Computed values

[GLLB-SC] brookite (titanium dioxide), +3.38% shear strain between [001] and [010]: calculated minimum direct band gap = 4.415 eV [experimental value: unstrained TiO2 (brookite, Pbca): band gap = 3.0 eV]
[HSE06@PBE] MgZn3Se4 (P3m1): calculated minimum direct band gap = 2.519 eV
[HSE06+D3] C10H10F6ClN2P (C2/m), +1.5% shear strain between [100] and [010] (remark: doubtful: the differences between the cells may be largely numerical noise or rounding): calculated minimum direct band gap = 5.472 eV
[evGW0@r2SCAN] GaAs5Se6Te3 (P3m1), +3% biaxial strain in the (0001) plane, other dimensions held: calculated minimum direct band gap = 0.699 eV
[r2SCAN+D3(BJ)] W4S3Se5 (Pm), +1.6% biaxial strain in the (001) plane: calculated minimum direct band gap = 1.346 eV
[hybrid DFT (HSE06)] In5P2AsSb2 (I-4m2): calculated minimum direct band gap = 0.367 eV
[WC] Ga2Al2NP3 (Cm), -1% biaxial strain in the (100) plane: calculated minimum direct band gap = 0.362 eV
[hybrid DFT (HSE06)] AgCd2GaSe4 (Cm): calculated minimum direct band gap = 0.667 eV [experimental value: AgCd2GaSe4 (Pmn21): band gap = 1.7 eV (293 K, optical absorption edge)]
[hybrid DFT (HSE06)] AuAgCl6 (P312): calculated minimum direct band gap = 1.358 eV
[hybrid DFT (HSE06)] NaHg2GaS4 (I-42m), +2.25% biaxial strain in the (001) plane, other dimensions held: calculated minimum direct band gap = 1.543 eV, hole eff. mass (directional harmonic avg.) = 0.411 mₑ, strain energy = 7.864 meV atom⁻¹, average of the two in-plane principal stresses (tension taken as positive) = 2.324 GPa
[WC] InLuGe2O7 (C2/m), on the lattice of InScGe2O7 (remark: doubtful: a control may not isolate what it is meant to, or may not be quite as described): calculated minimum direct band gap = 3.015 eV
[DFT (PBEsol)] willemite-II silicon nitride, +0.5% biaxial strain in the (001) plane: calculated minimum direct band gap = 4.097 eV [experimental value: unstrained Si3N4 (cubic spinel, Fd-3m): band gap = 4.8 eV (powder, soft X-ray absorption and emission spectroscopy)]
[DFT (r2SCAN)] HfSSe, free-standing 2D crystal, on the lattice of TaSSe: calculated minimum direct band gap = 1.137 eV
[DD-RSH-CAM] CH4N2Se (Pnma): calculated minimum direct band gap = 6.007 eV
[hybrid DFT (HSE06)] Cs4CdZnGe2 (C2/m): calculated minimum direct band gap = 0.824 eV
[hybrid DFT (HSE06)] delafossite copper indium oxide, -1.5% uniaxial strain along [1-100]: calculated minimum direct band gap = 2.640 eV
[HSE06+D3(BJ)] Au2AlGaSe4 (I222): calculated minimum direct band gap = 1.579 eV, hole eff. mass (directional harmonic avg.) = 0.286 mₑ
[DFT (r2SCAN)] KNa2Ag3O6 (C2/m): calculated minimum direct band gap = 0.926 eV
[hybrid DFT (HSE06)] BaCaBiBr (R-3m): calculated minimum direct band gap = 2.464 eV, hole eff. mass (directional harmonic avg.) = 1.912 mₑ
[DFT (r2SCAN)] Sn2SiGe3Se12 (P1): calculated minimum direct band gap = 1.617 eV
[DFT (r2SCAN)] Mg2SnSe4 (Cmc2_1): calculated minimum direct band gap = 0.837 eV
[r2SCAN+D3(BJ)] C6H18Si2Te (C2/c): calculated minimum direct band gap = 4.521 eV
[DFT (PBEsol)] AlBAs2 (Cm): calculated minimum direct band gap = 0.437 eV
[PBE0] BaSrTl2I6 (R3): calculated minimum direct band gap = 5.043 eV, median optical excitation energy = 7.396 eV